DFT results

TiMo3Se3Te5 [P3m1] / rev-vdW-DF2 / D(E) averaged from about 0.4 eV below to about 0.4 eV above EF: 0.302 states/eV per atom
tetragonal CuMnSb [#119] / WC / D(E) averaged from about 0.4 eV below to about 0.4 eV above EF: 0.378 states/eV per atom / highest spin moment of any atom: 3.952 μ_B [measured: CuMnSb (cubic half-Heusler, F-43m): ordered moment = 3.9 μB (for Mn)]
orthorhombic HfNbVTiO8 [#47] / PBE / D(E) averaged from about 0.4 eV below to about 0.4 eV above EF: 0.381 states/eV per atom / spin polarization P close to the Fermi level: 70.51 % / highest spin moment of any atom: 1.464 μ_B
monoclinic Ti4Pt3NiSi8 [#6] / r2SCAN / D(E) averaged from about 0.4 eV below to about 0.4 eV above EF: 0.519 states/eV per atom
hexagonal CaMg4Ta [#187], lattice fixed to that of CaMg4Hf / LAK / D(E) averaged from about 0.4 eV below to about 0.4 eV above EF: 0.724 states/eV per atom
trigonal HfV5CN5 [#156], -3.6% biaxial strain parallel to (0001), zero out-of-plane strain / r2SCAN / D(E) averaged from about 0.4 eV below to about 0.4 eV above EF: 0.538 states/eV per atom / strain energy: 53.04 meV per atom / average in-plane stress (tensile positive): -27.48 GPa
rhombohedral HfTaV4 [#166] / PBE (remark: doubtful) / D(E) averaged from about 0.4 eV below to about 0.4 eV above EF: 1.480 states/eV per atom
hexagonal TiCo6Si6 [#191] / PBE / D(E) averaged from about 0.4 eV below to about 0.4 eV above EF: 0.636 states/eV per atom / highest spin moment of any atom: 0.000 μ_B